First-principles data

Task: estimate the r2SCAN meta-GGA result for MoW6 [C2/m] (6 GPa).
Answer: length of lattice vector a 18.11 angstrom, b-axis lattice constant 4.453 angstrom, lattice constant c 2.730 angstrom, crystal density 18.18 g/cm³, mean nearest-neighbour distance 2.727 angstrom and shortest bond length from W to its first coordination sphere 2.725 angstrom

Task: estimate the SevenNet-0 (machine-learned potential) result for CaIrGaSn [Cmc21] (at 1 GPa).
Answer: average volume per atom 20.8 Å^3/atom

Q: What does r2SCAN meta-GGA give for Hf4ZrMn5 [P4/mmm] (spins ferromagnetic) (remark: doubtful: it includes the strain energy of another functional's geometry)?
A: The formation enthalpy is 0.06 eV/atom.

Q: What does DFT (PBEsol) give for MgSn3C [Pm-3m]?
A: The average volume per atom is 21.4 Å^3/atom.

Task: estimate the BEEF-vdW result for Pb2Hg3SSe4 [R3m] (remark: doubtful: the cells may differ in a second way, such as a distortion that only some of them made, so their differences needn't come from the stated change).
Answer: average volume per atom 31.4 Å^3/atom

Q: What does TM give for CO2 [P42/mnm] (remark: doubtful)?
A: The harmonic mean of the directional hole effective masses is 3.020 mₑ.

Q: What does r2SCAN0 give for TiSn2Pt2Se10 [P3m1] (uniaxial strain ε = +2.4% along [1-100]) (remark: doubtful)?
A: The calculated bandgap energy is 0.72 eV.

Q: What does r2SCANh give for SrMnBi2 [I-4m2] (3 GPa)?
A: The maximum atom-resolved spin moment is 4.389 μ_B.
Experimentally, SrMnBi2 (I4/mmm) has an ordered moment of 3.75 μB (for Mn, at 10 K, by neutron diffraction, on a single crystal).

Q: What does SOGGA give for LaInMgTeSe2 [Pm] (remark: doubtful: it includes the strain energy of another functional's geometry)?
A: The formation enthalpy is -1.03 eV/atom.

Task: estimate the PET-OMat-S (machine-learned potential) result for Mg2SSe [I-42d].
Answer: formation enthalpy -1.33 eV/atom

Q: What does PET-OMat-S (machine-learned potential) give for Fe2Pt2PdNi [P4mm]?
A: The Hill shear modulus is 117.7 GPa, the polycrystalline Young's modulus (Hill) is 292.6 GPa, the elastic stiffness constant C11 is 398.2 GPa, the elastic stiffness constant C12 is 66.90 GPa, the elastic stiffness constant C13 is 131.7 GPa and the elastic stiffness constant C33 is 260.1 GPa.

Q: What does DFT-LDA give for Au7Pd2In2 [C2/m]?
A: The DOS within ~0.4 eV of E_F is 0.392 states/eV per atom.